LiAg14In (Amm2, No. 38) / DFT-r2SCAN / ρ: 9.73 g/cm3 / energy relative to competing phases: 11 meV/atom / cohesive energy E_c: 2.80 eV per atom / DOS at E_F: 0.26 per eV per atom
Ti2TaMo2 (R-3m, No. 166), (12-35)-oriented surface / DFT-r2SCAN / γ_surf: 2.72 J/m^2
NbFeBe (Imma, No. 74) / DFT-PBEsol / maximum local magnetic moment: 1.10 Bohr magnetons / J_s: 0.00 T / abs(P(E_F)): 0.00 % / energy by which FM order is favored over the best competing order: -5 meV per magnetic atom
BaCoTeO6 (P312, No. 149) / r2SCAN+U / magnetization M: 0.00 μB/atom
cubic Ca2Sn (Fm-3m) / DFT-HSE06 / theoretical bandgap energy: 1.04 eV [measured: Ca2Sn (Pnma): band gap 0.9 eV (298 K)]
Ag2HgSnTe3S (Cm, No. 8), (010)-oriented surface / DFT-r2SCAN (remark: on (010), next to Hg and Te) / dissociative adsorption barrier of gas-phase H2 (r2SCAN): 1.098 eV / DFT-r2SCAN transition-state energy for bond cleavage in H2: 1.10 eV
CrNi2B4 (Immm, No. 71), (112)-oriented surface / DFT-r2SCAN (remark: on (112), with the saddle 0.14 eV below the gas) / dissociative adsorption barrier of gas-phase H2S (r2SCAN): 0.00 eV
ordered Ta0.5Nb0.5VNi (Amm2, No. 38) / DFT-r2SCAN / shear modulus: 89 GPa / modulus of elasticity in tension: 234 GPa
CaNi5 (P6/mmm, No. 191) / DFT-r2SCAN / maximum local magnetic moment: 0.62 Bohr magnetons / J_s: 0.38 T / abs(P(E_F)): 69 % / energy by which FM order is favored over the best competing order: 30 meV per magnetic atom
beta-TaON (P21/c) / DFT-r2SCAN / ρ: 10.95 g/cm3 / energy relative to competing phases: -55 meV/atom / cohesive energy E_c: 7.34 eV per atom
Mn3Co4Ga (I4/mmm, No. 139), (110)-oriented surface / DFT-r2SCAN / γ_surf: 2.08 J/m^2
Heusler Ni2NbGa (Fm-3m, No. 225), (211)-oriented surface, no spin / DFT-r2SCAN / γ_surf: 2.13 J/m^2
pilsenite (Bi4Te3) (R-3m, No. 166) / DFT-r2SCAN / average volume per atom: 35.7 Å³ per atom [measured: volume 34.22 Å³/atom (diffraction)]
CaGa2Sb2O7 (R32) / DFT-HSE06 (remark: or more) / largest principal electron effective mass (HSE06): 50 m₀
1T-zirconium(IV) sulfide / DFT-r2SCAN / shear modulus: 20 GPa / modulus of elasticity in tension: 47 GPa
Lu3SnC (Pm-3m), (210) surface / r2SCAN+rVV10 / γ_surf: 1.77 J/m^2
ordered CdSe0.5S0.5 (P3m1, No. 156) / derived from a search for surface states (r2SCAN+rVV10) (remark: may differ on a face or cut of like energy) / fraction of the bulk semilocal band gap retained at the surface: 89 %
ZnAlSbTe (Pmn21, No. 31) / r2SCAN+rVV10 / ρ: 4.95 g/cm3 / energy relative to competing phases: 9 meV/atom / cohesive energy E_c: 3.06 eV per atom
CaAg6Si2 (P4/mmm, No. 123) / DFT-r2SCAN / average volume per atom: 18.4 Å³ per atom
U3Pt3Sb4 (I-43d) / DFT-r2SCAN / ρ: 12.68 g/cm3 / energy relative to competing phases: -113 meV/atom / cohesive energy E_c: 5.24 eV per atom
Mn3AlC (Pm-3m, No. 221) / DFT-r2SCAN / ΔE_f: -0.18 eV per atom
SmMo6S8 (R-3, No. 148), (11-20)-oriented surface / DFT-r2SCAN / work function φ: 5.21 eV
Ta7Nb8PbC16 (P-1, No. 2) / DFT-r2SCAN / bulk elastic modulus: 291 GPa
SmAsTe (Pnma, No. 62) / HSE06+D3 / ΔE_f: -1.51 eV per atom
Ti2ReB2 (P4/mbm), (201) surface / DFT-r2SCAN (remark: on (201), next to Re and Ti) / DFT-r2SCAN energy of side-by-side H2O dissociation products: -3.59 eV
Cs2ZnZrSe4 (Fddd, No. 70) / r2SCAN+rVV10 / magnetization M: 0.00 μB/atom
NdCuAl (P-62m, No. 189), (11-21)-oriented surface / DFT-r2SCAN / ΔE_F* (r2SCAN): -2.658 eV
Cs2SiAs2 (Ibam, No. 72) / rev-vdW-DF2 / ΔE_f: -0.51 eV per atom
K2P2S6 (Immm, No. 71) / DFT-HSE06 / theoretical bandgap energy: 2.63 eV
post-perovskite MgGeO3 (Cmcm), Cr on Ge's site / r2SCAN, against HSE06's band edges / E_C − E_D: 3.24 eV / energy of the defect's acceptor level (E_VBM = 0): 2.32 eV / trap depth of the deepest defect level, relative to the nearest band edge: 2.32 eV
Cd(OH)Cl (P63mc) / r2SCAN+rVV10 / magnetization M: 0.00 μB/atom
PaSbO5 (Cmce), (010) surface / DFT-r2SCAN (remark: may be polar) / γ_surf: 1.42 J/m^2